DFT results

| Formula | Symmetry | System | Functional | Remark | Result | measured |
|---|---|---|---|---|---|---|
| Pb$_{2}$HfSnO$_{6}$ | P4/mmm | - | PBEsol | - | mean electron effective mass 0.28 m_e | - |
| ordered Ba$_{0.5}$Sr$_{0.5}$CaSn | Pmn2$_{1}$ | - | PET-OMAD-S (machine-learned potential) | - | formation energy -0.7 eV/atom | - |
| ScBr$_{2}$ | Fm$\bar{3}$m | - | revPBE | - | density of states within about 0.2 eV of the Fermi level 1.909 states/eV per atom; mean Fermi velocity 1.270 10⁵ m/s | - |
| ordered In$_{0.5}$Al$_{0.5}$P | P3m1 | uniaxial strain ε = +2% along [1$\bar{1}$00] | LDA | - | calculated band gap 0.9 eV | In0.5Al0.5P (zincblende random alloy, F-43m): smallest direct gap 2.6 eV (film, low-temperature optical absorption) |
| ordered In$_{0.4}$Ga$_{0.6}$P | R3m | biaxially strained by -2.25% in the (0001) plane | PBEsol | - | hole mass (harmonic mean over directions) 0.205 m_e; energy relative to the unstrained cell 11.87 meV/atom; mean in-plane stress, positive in tension -3.901 GPa | - |
| As4S3Te3 | R3m | - | PBE+D3(BJ) | - | formation energy -0.1 eV/atom | - |
| Ge2CO2 | I-4m2 | - | PBE+D3(BJ) | - | calculated smallest direct gap 1.425 eV | - |
| ordered NiSi$_{0.75}$Ge$_{0.25}$ | Pm | biaxially strained by -0.75% in the (001) plane | PBE | - | longest distance from Si to its first shell of neighbours 2.729 Å; strain normal to the (001) plane 0.871 % | - |
| ordered InTe$_{0.5}$S$_{0.5}$ | R$\bar{3}$m | at 1 GPa | PBE | - | density of states within about 0.2 eV of the Fermi level 0.507 states/eV per atom; mean Fermi velocity 7.068 10⁵ m/s | - |
| Li$_{4}$MgGeO$_{4}$ | C2/m | - | PBEsol | - | volume 9 Å³/atom | - |
| SnZnO2 | Pm | at 4 GPa | HSE06+D3(BJ) | doubtful: the step to a band edge, which was taken from another method's bands, may not hold here | calculated band gap 0.2 eV | - |
| BiSb$_{3}$Te$_{6}$ | R3m | biaxially strained by -1% in the (0001) plane | SevenNet-0+D3(BJ) (machine-learned potential) | - | volume 32 Å³/atom | - |
| ordered AlP$_{0.8}$As$_{0.2}$ | I$\bar{4}$ | biaxially strained by -1% in the (001) plane | PBE | - | hole mass (harmonic mean over directions) 0.336 m_e | - |
| CdAl$_{2}$SnO$_{6}$ | P$\bar{3}$m1 | - | rev-vdW-DF2 | without LO-TO splitting | highest zone-center phonon frequency 845 cm-1 | - |
| SiC4 | R3m | -1% biaxial strain in the (0001) plane | GFN1-xTB (tight binding) | - | calculated smallest direct gap 1.950 eV | - |
| ordered Cd$_{0.25}$Zn$_{0.75}$Se | Pmm2 | - | HSE06@PBE | - | calculated band gap 1.8 eV | Cd0.25Zn0.75Se (alloy, F-43m): band gap 2.46 eV (film, 15 K, photoluminescence) |